First-principles data

Sn [P4/nmm], -1% uniaxial strain along [001] / WC / theoretical band-gap energy 0.00 eV; vs measured: unstrained Sn (α): band gap 0.0 eV (0 K, direct)
hexagonal VNbN2 [P-6m2] / PBE (remark: doubtful) / electronic DOS in a window of about ±0.2 eV centered on the Fermi energy 0.148 states/eV per atom
GeSb2S4, freestanding sheet / revPBE (remark: doubtful) / ionization potential (IP) 6.15 eV
tetragonal CuNi4Co3 [P4mm], +1% uniaxial strain along [100] / EAM (force field) / atomic volume 11.1 Å3/atom
monoclinic PbHgAuP2 [Cm] / PBEsol / E_form -0.03 eV per atom
tetragonal AlIn2P3 [I-4m2] / GFN1-xTB (tight binding) / elastic stiffness c44 35.67 GPa
orthorhombic Pt2GeSi [Pmn21], +3% biaxial strain in the (001) plane / PBE / electronic DOS in a window of about ±0.2 eV centered on the Fermi energy 0.272 states/eV per atom / elastic strain energy 18.10 meV per atom / average in-plane normal stress (+ tensile, − compressive) 5.609 GPa
LiBi2 [Cmcm] / WC / electronic DOS in a window of about ±0.2 eV centered on the Fermi energy 0.413 states/eV per atom
HfGeO4 [P21212] / HSE06 / theoretical band-gap energy 4.90 eV
rhombohedral AlScN2 [R-3m] / PET-OMAD-S+D3(BJ) (machine-learned potential) / E_form -1.80 eV per atom
orthorhombic Ta2GeSi3 [Amm2] / LAK / E_form -0.20 eV per atom
hexagonal Co3Ti3Ge2Si [P-6], +1.5% biaxial strain in the (10-10) plane, other dimensions held / WC / electronic DOS in a window of about ±0.2 eV centered on the Fermi energy 0.785 states/eV per atom
tetragonal ScNbO4 (scandium niobate) [P-4m2], at 6 GPa / PBE / theoretical band-gap energy 1.87 eV; vs measured: ScNbO4 (monoclinic wolframite-type, P2/c) at ambient pressure: band gap 4.8 eV (powder, UV-vis diffuse reflectance)
CdZn3Te4 [P3m1], +0.5% uniaxial strain along [0001] / SevenNet-l3i5 (machine-learned potential) / atomic volume 31.4 Å3/atom
cubic Mn (manganese) [Fm-3m] / PBE / atomic volume 10.7 Å3/atom; vs measured: Mn (I-43m): volume 12.20 Å³/atom (diffraction)
trigonal MoHfS2Te2 [P3m1] / optB88-vdW / electronic DOS in a window of about ±0.2 eV centered on the Fermi energy 0.354 states/eV per atom